When wurtzite MgO (P63mc) is calculated with GGA-PBEsol, the bulk modulus is 114 GPa. When MgO (Fm-3m) is measured, the bulk modulus is 162.2 GPa (298 K, isothermal).
When Sr3HfMn2O9 (P4mm) is calculated with LDA, the density of states within about 0.4 eV of the Fermi level is 0.392 states/eV per atom and the largest spin moment on one atom is 2.565 μB.
We ran r²SCAN on Mo3Si5C8 (P3m1) ((0001) in-plane biaxial strain of -0.75%) and found that its density of states within about 0.4 eV of the Fermi level is 0.375 states/eV per atom, its energy relative to the unstrained cell is 2.133 meV/atom and its mean in-plane stress, positive in tension is -3.675 GPa.
We ran GGA-PBEsol on GaAlO3 (Cm) (6 GPa) and found that its volume is 9.7 Å³ per atom.
We ran GFN1-xTB (tight binding) on Ga2Al2P3As (Pm) and found that its volume is 22.0 Å³ per atom.
When TlGaAl2Sb4 (P-4m2) is calculated with PET-OMat-S (machine-learned potential), the bulk modulus is 41 GPa.
We ran GFN1-xTB (tight binding) on ordered Sn0.25Si0.75C (P3m1) and found that its volume is 11.8 Å³ per atom.
When SiC7 (P-43m) is calculated with GGA-PBE, the lattice constant a is 3.811 Å, the density is 3.364 g/cm³, the mean distance to the nearest neighbour is 1.635 Å, the shortest distance from C to its first shell of neighbours is 1.616 Å and the longest distance from C to its first shell of neighbours is 1.764 Å.
We ran PBE+D3 on trigonal BaSi2 (P-3m1) (+4.5% shear strain between [11-20] and [0001]) and found that its computed band gap is 0.00 eV. In the lab, unstrained BaSi2 (orthorhombic BaSi2 type, Pnma) shows a band gap of 1.3 eV (300 K, indirect).
When Au3Ag4In5 (Cm) ((010) in-plane biaxial strain of -1.5%) is calculated with SevenNet-0 (machine-learned potential), the volume is 20.8 Å³ per atom.
When ordered In0.5Al0.5P (R3m) ((0001) in-plane biaxial strain of +2%) is calculated with HSE03, the computed band gap is 1.75 eV. In the lab, In0.5Al0.5P (alloy, F-43m) shows a smallest direct gap of 2.69 eV (film, 5 K).
We ran WC on Hf3Co3GeSi2 (P-6) (cell parameters taken from Ti3Co3GeSi2) and found that its density of states within about 0.2 eV of the Fermi level is 0.602 states/eV per atom.
When RuCoSi2 (P4/mmm) is calculated with MACE-MPA-0 (machine-learned potential), the shear modulus (Hill average) is 88.17 GPa, the Young's modulus (Hill average) is 238.0 GPa, the elastic constant C11 is 392.5 GPa, the elastic constant C12 is 190.6 GPa, the elastic constant C13 is 195.4 GPa and the elastic constant C33 is 429.4 GPa.
When Al2SeS (R3m) is calculated with GW (G0W0@PBE), the computed smallest direct gap is 3.413 eV.
We ran GGA-PBE on ZrNbN2 (P-6m2) and found that its density of states within about 0.2 eV of the Fermi level is 0.391 states/eV per atom and its mean Fermi velocity is 4.175 10⁵ m/s.
We ran GGA-PBE on Si7Ge4Sn3 (Cm) (remark: doubtful: the gap is so narrow that the bands may be inverted) and found that its hole mass (harmonic mean over directions) is 0.090 m_e.